| Crystal | Symmetry | System | Functional | Mean atomic volume [Å³/atom] | expt. |
|---|---|---|---|---|---|
| ordered NbAs0.25P0.75 | C2 | - | BLYP | 17.4 | - |
| Ga2InYN4 | I-4 | - | SCAN | 13.9 | - |
| zinc-blende InN | - | - | DFT-LDA | 15.3 | InN (P63mc): volume = 15.39 Å³/atom (diffraction) |
| Al3Ru2Ti3 | Pmm2 | uniaxially strained by -0.8% along [100] | DFT (PBE) | 15.0 | - |
| Ta2Ni | Fm-3m | - | PET-OMAD-S (machine-learned potential) | 17.0 | Ta2Ni (I4/mcm): volume = 15.55 Å³/atom (diffraction) |
| BiIn2Ni6Sb | Pmm2 | - | PET-OMat-S (machine-learned potential) | 16.3 | - |
| TiWO4 | Cmmm | - | DFT (PBEsol) | 10.7 | - |
| SnFe6Ge2Si3 | P3m1 | - | DFT (PBEsol) | 13.5 | - |